DFT results

Q: What does r2SCAN give for Sc$_3$AgSb$_2$Te$_2$ (R3m)?
A: The mean atomic volume is 27.3 Å³/atom.

Q: What does r2SCAN give for LiHf$_2$ZrRu$_2$Ir$_3$Al$_2$Si (P3m1)?
A: The mean atomic volume is 15.1 Å³/atom.

Task: estimate the r2SCAN result for Ba$_6$Pt$_5$Te$_{16}$ (C2/m).
Answer: magnetic moment per atom 0.00 Bohr magnetons per atom

Q: What does r2SCAN give for Li$_{23}$Zr$_{12}$N$_{23}$ (P1)?
A: The theoretical density is 4.31 g/cm^3, the energy above the convex hull of competing phases is 29 meV/atom and the crystal binding energy relative to isolated atoms is 4.99 eV atom⁻¹.

Q: What does r2SCAN give for Y$_6$Ni$_{16}$Si$_7$ (Fm$\bar{3}$m)?
A: The shear modulus is 74 GPa and the Young's modulus E is 191 GPa.

Task: estimate the r2SCAN result for Na2MgPd2 (I4/mmm).
Answer: theoretical density 4.65 g/cm^3, energy above the convex hull of competing phases 34 meV/atom, crystal binding energy relative to isolated atoms 2.73 eV atom⁻¹ and N(E$_F$) 0.26 per eV per atom

Q: What does r2SCAN give for Lu2Pd (I4/mmm)?
A: The mean atomic volume is 23.6 Å³/atom.

Task: estimate the r²SCAN+U+rVV10 result for α-Cu(NO$_3$)$_2$.
Answer: computed min. direct gap 2.20 eV

Q: What does r2SCAN give for ordered Mg$_{0.5}$Cd$_{0.5}$InAsTe (Pmn2$_1$)?
A: The shear modulus is 20 GPa and the Young's modulus E is 52 GPa.

Task: estimate the r2SCAN result for a (110) slab of CaNiSi$_2$O$_6$ clinopyroxene (on: cation) (remark: with the H2O split).
Answer: E$_{ads}$(H$_2$O) on a metal or metalloid ion -2.03 eV

Task: estimate the r²SCAN+rVV10 result for LiCdScS$_3$ (R$\bar{3}$m).
Answer: shear modulus 11 GPa and Young's modulus E 29 GPa

Q: What does HSE06 give for NaYS$_2$ (R$\bar{3}$m)?
A: The computed min. direct gap is 4.15 eV and the computed band gap including spin-orbit coupling is 3.19 eV.
Measurements on NaYS2 (R-3m) find an optical gap of 4.01 eV (at room temperature, from photoluminescence excitation spectra, on an Eu-doped single crystal).

Task: estimate the r²SCAN, for its lowest face result for Mn$_2$Fe$_2$Rh$_5$Hg$_3$ (I$\bar{4}$m2).
Answer: surface energy 0.36 J/m² and electron work function 4.10 eV

Q: What does r2SCAN give for ErCo3Si2 (C2/m)?
A: The mean atomic volume is 13.6 Å³/atom.

Task: estimate the r2SCAN result for Pb$_{12}$O$_{17}$ (P2/m).
Answer: mean atomic volume 17.6 Å³/atom

Task: estimate the HSE06 result for NiNb3F18 (P321).
Answer: computed band gap 3.29 eV

Task: estimate the r²SCAN, against HSE06's band edges result for Se-site As (AsSe) in Zn$_2$Al$_2$Se$_5$ (C2).
Answer: donor ionisation energy (E$_C$ − E$_D$) 2.03 eV, depth of the defect's deepest level from the nearer band edge 1.34 eV, acceptor level above the VBM 1.61 eV, classical capture barrier height in the configuration coordinate diagram 0.57 eV and acceptor-related emission peak energy 1.09 eV

Task: estimate the r²SCAN+rVV10 result for Si$_7$C$_7$F (P$\bar{3}$m1).
Answer: E$_{form}$ -0.53 eV atom⁻¹

Q: What does r2SCAN give for the (001) surface of Ta9Au2 (I4/mmm)?
A: The surface energy is 2.01 J/m².

Q: What does r2SCAN give for luzonite-type Ga$_{0.75}$Al$_{0.25}$As?
A: The theoretical density is 4.88 g/cm^3, the energy above the convex hull of competing phases is 3 meV/atom and the crystal binding energy relative to isolated atoms is 3.44 eV atom⁻¹.

Task: estimate the r2SCAN result for BaNiSnSe$_2$S$_2$ (P4/nbm).
Answer: magnetic moment per atom 0.00 Bohr magnetons per atom

Task: estimate the r2SCAN result for Mg$_3$NF$_3$ (Pm$\bar{3}$m).
Answer: E$_{form}$ -2.84 eV atom⁻¹

Task: estimate the r2SCAN result for NiAu$_7$In (Cm).
Answer: E$_{form}$ -0.01 eV atom⁻¹

Task: estimate the r2SCAN result for a (10$\bar{1}$2) slab of Ti$_2$Ta$_2$AlC$_3$ MAX phase.
Answer: surface energy 2.52 J/m²